Simulation summary

compound & space group & case & theory & remark & result & measured \\
\hline
CoNi2Sn3 & P-3m1 & - & r²SCAN & - & formation enthalpy 0.19 eV/atom & - \\
K3O4F & I4/mmm & - & SevenNet-0 (machine-learned potential) & - & average volume per atom 18.8 Å^3/atom & - \\
O$_{6}$Sc$_{2}$SrTi & P4/mmm, tetragonal & cell parameters taken from SrSc$_{2}$HfO$_{6}$ & HSE & - & average nearest-neighbor distance ⟨d$_{NN}$⟩ 2.119 Å; average of the 12 shortest interatomic distances from the Ti site 2.602 Å & - \\
Au2CdPbS3Te & Cm & - & GGA-PBEsol & doubtful: the cell's symmetry or starting geometry may have kept it from a lower structure & average nearest-neighbor distance ⟨d$_{NN}$⟩ 2.512 Å; average of the 4 shortest interatomic distances from the Au site 2.506 Å & - \\
Ta2CrFeRu2 & C2/m & +4.5% uniaxial strain along [100] & PBEsol+DMFT & - & largest paramagnetic-state d-shell local moment at long times 1.044 μB; largest instantaneous d-electron local moment 2.125 μB; quasiparticle mass renormalization 1.599 & - \\
Ag2Au5 & R-3m & - & HISS+SOC & - & computed E$_{gap}$ 0.00 eV & - \\
YAu4Ag2 & I4/mmm & +2% biaxial strain in the (001) plane & GGA-PBEsol & - & average volume per atom 19.2 Å^3/atom & - \\
Y5Ge3 & P63/mcm & at 6 GPa & WC & - & near-Fermi-level density of states (DOS, window half-width ≈ 0.4 eV) 0.631 states/eV per atom & - \\
NbWCN & Pm & -1.5% biaxial strain in the (001) plane & GGA-PBEsol & - & near-Fermi-level density of states (DOS, window half-width ≈ 0.2 eV) 0.288 states/eV per atom & - \\
AuPd2CoSn2 & P3m1 & - & r²SCAN & - & formation enthalpy -0.13 eV/atom & - \\
C$_{2}$Y$_{3}$ & R$\bar{3}$m, rhombohedral & -0.8% (11$\bar{2}$0) biaxial strain & SevenNet-0 (machine-learned potential) & - & strain energy 1.070 meV per atom; average in-plane stress (tensile positive) -1.038 GPa & - \\
scandium digermanide & Cmcm, orthorhombic & +3.38% shear deformation between [100] and [001] & DFT-LDA & - & near-Fermi-level density of states (DOS, window half-width ≈ 0.2 eV) 0.411 states/eV per atom; strain energy 6.246 meV per atom; τ$_{shear}$ 3.397 GPa & - \\
nickel oxalate & P2$_{1}$/c, monoclinic & - & HSE & doubtful: the result may have an error that comes from the set-up or the analysis & median optical transition energy E$_{med}$ 12.33 eV & - \\
ordered Au$_{2}$Sn$_{0.5}$Ge$_{0.5}$Sb & P2/m, monoclinic & - & mBEEF & - & near-Fermi-level density of states (DOS, window half-width ≈ 0.4 eV) 0.402 states/eV per atom & - \\
CuNaSe & Cmme, orthorhombic & -2% (001) biaxial strain & GGA-PBEsol & - & median optical transition energy E$_{med}$ 4.688 eV; strain energy 1.204 meV per atom; average in-plane stress (tensile positive) -0.382 GPa & - \\
Al$_{3}$Ir$_{2}$RuSc$_{3}$ & P$\bar{6}$2m, hexagonal & cell parameters taken from Sc$_{3}$RuIr$_{2}$Ga$_{3}$ & MS-PBEl & doubtful & near-Fermi-level density of states (DOS, window half-width ≈ 0.2 eV) 0.749 states/eV per atom & - \\
EuFSbZn & P4/nmm, tetragonal & +1.5% shear deformation between [001] and [100] & SevenNet-0 (machine-learned potential) & - & strain energy 0.198 meV per atom; τ$_{shear}$ 0.200 GPa & - \\
O$_{6}$PbSiTe & P$\bar{6}$c2, hexagonal & - & GGA-PBEsol & - & C$_{13}$ 61.69 GPa; C$_{33}$ 143.1 GPa; C$_{44}$ 35.03 GPa; Poisson's ratio (Voigt–Reuss–Hill average) 0.313; polycrystalline longitudinal elastic wave velocity v$_{l}$ 5.410 km s⁻¹; polycrystalline transverse sound velocity 2.825 km s⁻¹ & - \\
SrPd2AsP3 & Imm2 & -0.8% biaxial strain in the (010) plane & mBEEF & - & near-Fermi-level density of states (DOS, window half-width ≈ 0.2 eV) 0.173 states/eV per atom; strain energy 1.506 meV per atom; average in-plane stress (tensile positive) -1.511 GPa & - \\
CNNaO & R3m, rhombohedral & - & HSE & - & computed E$_{gap}$ 5.93 eV & - \\
Ag$_{6}$GeO$_{8}$S & I4$_{1}$/amd, tetragonal & +1.5% shear deformation between [100] and [001] & MACE-MPA-0 (machine-learned potential) & - & strain energy 0.248 meV per atom; τ$_{shear}$ 0.362 GPa & - \\
C$_{2}$Cl$_{2}$FNS & P2$_{1}$2$_{1}$2$_{1}$, orthorhombic & +1.2% (001) biaxial strain & HSEsol & - & computed E$_{gap}$ 5.15 eV & - \\
Pt$_{3}$S$_{3}$Se$_{2}$Te & Cm, monoclinic & +1.6% (001) biaxial strain & WC & - & near-Fermi-level density of states (DOS, window half-width ≈ 0.2 eV) 0.151 states/eV per atom & - \\
ordered Y$_{3}$Sc$_{0.5}$In$_{0.5}$N$_{4}$ & P2/m, monoclinic & - & SevenNet-l3i5 (machine-learned potential) & - & formation enthalpy -1.49 eV/atom & - \\
hcp nickel & P6$_{3}$/mmc, hexagonal & +3% strain along the [0001] axis, no transverse cell relaxation & PBEsol+DMFT & - & computed E$_{gap}$ 0.00 eV & unstrained Ni (Fm-3m): band gap = 0 eV (a metal, no gap) \\
PdTa$_{7}$ & Pm$\bar{3}$, cubic & - & SevenNet-0 (machine-learned potential) & - & polycrystalline longitudinal elastic wave velocity v$_{l}$ 4.271 km s⁻¹; polycrystalline transverse sound velocity 1.807 km s⁻¹; elastic Debye temperature θ$_{D}$ 231.1 K & - \\
Mg2PbH6 & P-31m & - & r²SCAN & - & C$_{13}$ 29.06 GPa; C$_{33}$ 54.67 GPa; C$_{44}$ 31.00 GPa; Poisson's ratio (Voigt–Reuss–Hill average) 0.274; polycrystalline longitudinal elastic wave velocity v$_{l}$ 4.377 km s⁻¹; polycrystalline transverse sound velocity 2.441 km s⁻¹ & - \\
YbB12 & Fm-3m & on the lattice of PuB12 & GGA-PBEsol & - & average nearest-neighbor distance ⟨d$_{NN}$⟩ 1.784 Å; average of the 24 shortest interatomic distances from the Yb site 2.757 Å & - \\
NbPt3S8 & P-3m1 & +3.6% biaxial strain in the (0001) plane & r²SCAN+D3(BJ) & - & strain along the (0001) plane normal -5.190 % & - \\
Ba2Ru3O8 & C2/m & -3.6% biaxial strain in the (001) plane, other dimensions held & r²SCAN & - & average nearest-neighbor distance ⟨d$_{NN}$⟩ 2.035 Å; shortest O–X distance (X in the first shell) 1.927 Å; distance from O to its farthest first-shell neighbor 2.085 Å & - \\
Mg5Y & C2/m & - & r²SCAN & - & average volume per atom 24.4 Å^3/atom & - \\
ZnHgSb & P63mc & on the lattice of ZnAuSb & HSE & - & computed E$_{gap}$ 0.00 eV & - \\